Computed values

TlF (thallium fluoride) in P-43m | r2SCAN+rVV10 | computed E_gap 2.62 eV
intermetallic Cu3Tl3In2Ga8 in P4/mmm, non-spin-polarized | DFT-r2SCAN | computed E_gap 0.00 eV
Ba4SbTe2F7 in R3m | HSE06+D3 | computed E_gap 1.46 eV
NaEuCl4 (sodium europium chloride) in P-1 | r2SCAN+rVV10 | computed E_gap 0.21 eV
PbAl2I8 (lead aluminum iodide) in P2/c | DFT-HSE06 | computed E_gap 3.64 eV
PbSn3Se2S2 in Pm | HSE06 with spin-orbit coupling | computed E_gap 0.90 eV
Na5PS4Br2 in Amm2 | DFT-PBEsol | computed E_gap 2.65 eV
intermetallic Ti2Cu in I4/mcm | DFT-r2SCAN | computed E_gap 0.00 eV
Ra2AcTaO6 in R-3 | DFT-HSE06 | computed E_gap 5.14 eV
MoS2 (molybdenum sulfide) in P-6m2 | DFT-HSE06 | computed E_gap 1.74 eV
Sn3O4 (tin oxide) in P21/c | DFT-HSE06 | computed E_gap 2.49 eV; vs expt.: Sn3O4 (P21/c): band gap = 2.61 eV (nanostructure, diffuse reflectance)
PbFCl-type CaHCl in P4/nmm | G0W0 with spin-orbit coupling | computed E_gap 6.40 eV